Simulation summary

SbOF (space group P2_1, no. 4) | HSE06+D3(BJ) | atomic volume 15.5 Å³/atom [measured: SbOF (Pnma): volume = 16.62 Å³/atom (diffraction)]
Ru2Mo2CN (space group Imm2, no. 44) | DFT-LDA (remark: doubtful: it includes the strain energy of another functional's geometry) | heat of formation 0.00 eV atom⁻¹
ordered MgLaAgSi0.5Ge1.5 (space group C2, no. 5) | r²SCAN+SOC | atomic volume 21.2 Å³/atom
La4Ti4SiGeO18 (space group Cm) | r²SCAN+D3(BJ)-ATM | heat of formation -3.42 eV atom⁻¹
VCo2Si2 (space group I4/mmm, no. 139) | DFT-LDA | atomic volume 11.8 Å³/atom
Sr4SbBr5 (space group C2/m) | r²SCAN+D3(BJ)-ATM | hole conductivity effective mass (directional harmonic mean) 0.618 m0
Ac2LaNa3Te6 (space group C2/m, no. 12) | WC (remark: doubtful: it includes the strain energy of another functional's geometry) | NaAcTe2–NaLaTe2 mixing energy (R-3m endmembers as reference) 1.709 meV per atom
CdPd2Pt (space group P4/mmm, no. 123) | DFT-LDA | D(E) averaged from about 0.2 eV below to about 0.2 eV above E_F 0.855 states/eV per atom